DFT results

According to r2SCAN+D3(BJ), rhombohedral MgBr₂ in R3̄m, No. 166 (constrained to the MgCl₂ lattice) has an average nearest-neighbor distance of 2.574 angstrom and a mean Br-site bond distance (CN = 3) of 2.574 angstrom.

At the r2SCAN meta-GGA level, tetragonal Au₂In₂BiSb in P4̄m2, No. 115 (under biaxial strain of +3% in the (001) plane) shows a mean density of states in a window of roughly ±0.2 eV centred on EF of 0.351 states/eV per atom and a direction-averaged in-plane stress σip (positive for tension) of 2.719 GPa.

According to r2SCAN meta-GGA, cubic V₆RhNi in Pm3̄, No. 200 has an average volume per atom of 12.9 Å³ per atom.

At the SCAN+rVV10 level, tetragonal In₂AlNP₂ in I4̄m2, No. 119 shows a harmonic average of the effective mass of holes over crystal directions of 0.183 m_0.

According to WC, Na2LaSbTe4 in P2/m has a calculated Eg^dir of 1.169 eV.

According to HSE06 hybrid DFT, monoclinic AlGaTe₃ in Cc, No. 9 (under biaxial strain of +2% in the (100) plane) has a calculated Eg^dir of 1.384 eV, an energy relative to the unstrained structure of 4.034 meV atom⁻¹ and a direction-averaged in-plane stress σip (positive for tension) of 0.934 GPa.

At the r2SCAN meta-GGA level, BaLuO6Br in P312 shows a lattice parameter a of 5.422 angstrom, a unit-cell edge length c of 5.543 angstrom, a mass per unit volume of 5.745 g/cm³, an average nearest-neighbor distance of 1.942 angstrom, a shortest bond length from O to its first coordination sphere of 1.798 angstrom and a first-shell O bond distance (max.) of 1.798 angstrom.

According to GGA-PBEsol, La2S2Te in P-3m1 has a heat of formation of -2.05 eV/atom.

At the GGA-PBEsol level, tetragonal TaAgCu₂ in P4/mmm, No. 123 shows a K0 of 162 GPa.

According to WC, trigonal InGaN₂ in P3m1, No. 156 (6 GPa) has an average volume per atom of 13.0 Å³ per atom.

According to DFT-LDA, Zr2S2SeTe in P3m1 (+1.5% biaxial strain in the (0001) plane, other dimensions held) has a calculated energy band gap of 0.00 eV.

At the r2SCAN meta-GGA level, cubic ScLiZnAl in F4̄3m, No. 216 shows a mass per unit volume of 3.744 g/cm³, an average nearest-neighbor distance of 2.749 angstrom, a lattice parameter a of 6.349 angstrom and a mean Li-site bond distance (CN = 8) of 2.749 angstrom.

At the B3LYP level, 4H-SnS₂ (sheared by +5.4% between the [0001] and [11̄00] axes) shows a calculated Eg^dir of 2.985 eV. In the lab, unstrained SnS2 (CdI2 type, P-3m1) shows a smallest direct gap of 2.88 eV (single crystal, forbidden direct transitions, optical absorption).

At the r2SCAN meta-GGA level, hexagonal Ta₂RuAl₃ in P6₃/mmc, No. 194 shows a basal-plane ρe-ph at room temperature of 70.50 μΩ·cm, a phonon-limited resistivity along the c axis at room temperature of 46.46 μΩ·cm, a λe-ph of 0.640 and an average distance an electron travels between collisions at room temperature of 2.696 nm.

At the HSE12s+SOC level, orthorhombic V₆Mo₃MnCr₂ in Cmmm, No. 65 (under uniaxial strain of +2.4% in the [010] direction) shows a calculated energy band gap of 0.00 eV.

At the GGA-PBEsol level, monoclinic Ba₄Sb₃AsO₁₄ in C2/m, No. 12 shows an electron effective mass m* of 0.32 m_0.

According to r2SCAN meta-GGA, NaRbSeO4 in I-4 has a calculated Eg^dir of 4.590 eV.

At the r2SCAN+D3(BJ) level, orthorhombic Hg₃ZnS₂Te₂ in Pmm2, No. 25 (under biaxial strain of -1.2% in the (001) plane) shows a calculated energy band gap of 0.00 eV.

According to rev-vdW-DF2, rhombohedral BaAg₄Sb₂ in R3̄m, No. 166 has a mean density of states in a window of roughly ±0.2 eV centred on EF of 0.168 states/eV per atom.

According to optPBE-vdW, monoclinic Ba₂CaPbTe₄ in P2/m, No. 10 has an average volume per atom of 39.2 Å³ per atom.

According to rVV10, monoclinic HfTiSe₂Te₂ in Pm, No. 6 (+1.5% biaxial strain in (100), no Poisson relaxation) has a lowest ω_opt(Γ) (< 0 if imaginary) of 55.68 1/cm.

According to HISS, tetragonal YAu₂In in I4/mmm, No. 139 has an average volume per atom of 20.9 Å³ per atom. When YAu2In (Fm-3m) is measured, the volume is 20.58 Å³/atom (diffraction).

According to rVV10, monoclinic Hf₂TaReS₄Se₄ in C2/m, No. 12 has a lowest ω_opt(Γ) (< 0 if imaginary) of -103.0 1/cm.

According to HISS, fluorite-type AuIn₂ (under uniaxial strain of -0.8% in the [111] direction) (remark: without LO-TO splitting) has a highest Γ-point phonon frequency of 126 1/cm.

According to PET-MAD-S 1.6 (machine-learned potential), orthorhombic B₃N₂As in C222, No. 21 has a lowest ω_opt(Γ) (< 0 if imaginary) of 251.4 1/cm, a directionally averaged lattice thermal conductivity κL at room temperature of 18.61 W/m·K and a direction-averaged lattice contribution to the thermal conductivity at room temperature with every element isotopically pure of 18.71 W/m·K.

At the HSE06+BSE level, SrZnOTe in P63mc shows a BSE refractive index at 589 nm of 2.740.

At the PET-OMAD-S+D3(BJ) (machine-learned potential) level, tetragonal Ag₂CdSiTe₄ in I4̄2m, No. 121 shows a G_VRH of 13.56 GPa, a VRH-averaged elastic modulus E of 37.49 GPa, an elastic modulus C11 of 65.10 GPa, an elastic modulus C12 of 46.54 GPa, an elastic modulus C13 of 47.79 GPa and an elastic modulus C33 of 65.61 GPa.

At the vdW-DF-cx level, rhombohedral LaFeCo₂ in R3̄m, No. 166 shows a heat of formation of 0.07 eV/atom.

At the r2SCAN meta-GGA level, orthorhombic TaGe₂ in Fddd, No. 70 shows a bulk resistivity at room temperature of 37.9 μΩ·cm. Experimentally, TaGe2 (CrSi2 type, P6222) has a resistivity of 35 μΩ cm (298 K).

According to rVV10, Sn3S2Se4 in P3m1 (+1% uniaxial strain along [0001]) has an energy relative to the unstrained structure of 0.213 meV atom⁻¹ and a stress along the uniaxial loading direction (positive for tension) of 0.260 GPa.

According to optB86b-vdW, trigonal Li₂TiF₆ in P3̄1m, No. 162 has a heat of formation of -3.38 eV/atom.

At the GGA-PBEsol level, Au4Se4IBr3 in P1 shows an average volume per atom of 28.1 Å³ per atom.